Calculated properties

ScBi2FeO6 (space group R3, #146), (0001) in-plane biaxial strain of -0.5%
functional: PBE
lattice constant a: 5.687 Å
lattice constant c: 14.45 Å
density: 7.566 g/cm³
mean distance to the nearest neighbour: 2.070 Å
shortest distance from Fe to its first shell of neighbours: 1.977 Å
longest distance from Fe to its first shell of neighbours: 2.192 Å

open-framework Si (Si24) (space group Cmcm)
functional: HSE06@PBE
calculated band gap: 1.06 eV
measured: band gap 1.3 eV (orthorhombic o-Si24 (CAS zeolite type), quasidirect, approximate)

WTeMo2O12 (space group Cm, #8), (001) in-plane biaxial strain of -1.5%
functional: PBEsol
mean electron effective mass: 0.84 electron masses

ordered PtGe0.125Si0.875 (space group Pm, #6), (100) in-plane biaxial strain of +3%, no out-of-plane cell relaxation
functional: SevenNet-0 (machine-learned potential)
energy relative to the unstrained cell: 26.29 meV/atom
mean in-plane stress, positive in tension: 8.385 GPa

ordered Cd0.8Hg0.2S0.4Te0.6 (space group Cm, #8), (100) in-plane biaxial strain of -2%
functional: LDA
calculated band gap: 0.00 eV

SrZrPd4Al4 (space group P4mm)
functional: MACE-MPA-0 (machine-learned potential)
lowest optical phonon at the zone centre (negative if imaginary): 52.45 cm⁻¹

MnFeCo (space group I4mm, #107), [100] axis strained uniaxially by -2%
functional: PBE
net magnetic moment: 2.04 μB per atom

Ga2NAs (space group P3m1, #156), (0001) in-plane biaxial strain of +1.2%
functional: r2SCAN
density of states within about 0.2 eV of the Fermi level: 0.119 states/eV per atom

GeSiCSn (space group Pmm2, #25)
functional: PET-MAD-S 1.6 (machine-learned potential)
volume: 18.1 Å³ per atom

RuCoPtCu (space group P4mm, #99)
functional: PBEsol
formation energy: 0.07 eV per atom

Hg4S3Te (space group I-42m), +2.4% biaxial strain in the (001) plane
functional: PBEsol
energy relative to the unstrained cell: 3.725 meV/atom
mean in-plane stress, positive in tension: 0.923 GPa

ZnHgSTe (space group Pmm2)
functional: Stillinger-Weber (force field)
lowest optical phonon at the zone centre (negative if imaginary): 83.51 cm⁻¹

PtCu2Al (space group P2/m, #10)
functional: revTPSS
formation energy: -0.41 eV per atom

Li12Au4SO11 (space group Amm2, #38), ε = +1.5% along [010], all other strain components zero
functional: PBEsol
energy relative to the unstrained cell: 0.953 meV/atom
uniaxial stress, positive in tension: 1.847 GPa

ordered Sn0.25Ge0.75 (space group P6_3mc, #186), [0001] axis strained uniaxially by -1.5%
functional: r2SCAN
lattice constant a: 4.183 Å
lattice constant c: 13.49 Å
density: 5.469 g/cm³
mean distance to the nearest neighbour: 2.493 Å
shortest distance from Ge to its first shell of neighbours: 2.430 Å
longest distance from Ge to its first shell of neighbours: 2.644 Å

PtGe2 (space group Pnnm)
functional: PBEsol
lattice constant a: 5.769 Å
lattice constant b: 6.220 Å
lattice constant c: 2.912 Å
density: 10.82 g/cm³
mean distance to the nearest neighbour: 2.499 Å
measured: a = 5.779, b = 6.197, c = 2.914 Å (diffraction, on the paper's own axes)

ordered Zn0.2Hg0.8S (space group I-4m2, #119)
functional: PW91
remark: doubtful: it includes the strain energy of another functional's geometry
formation energy: -0.24 eV per atom

MgO (magnesium oxide), two-dimensional crystal
functional: PBE
mean distance to the nearest neighbour: 2.002 Å
height between the outermost atoms: 0.000 Å
lattice constant a: 2.831 Å
mean distance from the Mg site to its 4 nearest neighbours: 2.002 Å

Sr2ZrSnO6 (space group I4/m, #87), (100) in-plane biaxial strain of -0.75%
functional: rigid-ion Morse (force field)
volume: 13.6 Å³ per atom

GeTi3O8 (space group R3m, #160), (0001) in-plane biaxial strain of +3.6%
functional: PBEsol
remark: doubtful
hole mass (harmonic mean over directions): 1.681 m_e

Ga7P6As (space group Imm2, #44)
functional: MACE-MPA-0 (machine-learned potential)
remark: without LO-TO splitting
highest zone-center phonon frequency: 362 cm⁻¹

Li4CaB2O6 (space group Pnnm, #58)
functional: HSE06@PBE
calculated smallest direct gap: 6.513 eV

Zr2CN (space group P4/mmm, #123)
functional: WC
density of states within about 0.2 eV of the Fermi level: 0.257 states/eV per atom
mean Fermi velocity: 7.912 10⁵ m/s

Y5Si3C (space group P6_3/mcm, #193)
functional: revPBE
remark: doubtful: the average over energy may be far from the value at the Fermi level itself, and can even change the other way
density of states within about 0.4 eV of the Fermi level: 0.566 states/eV per atom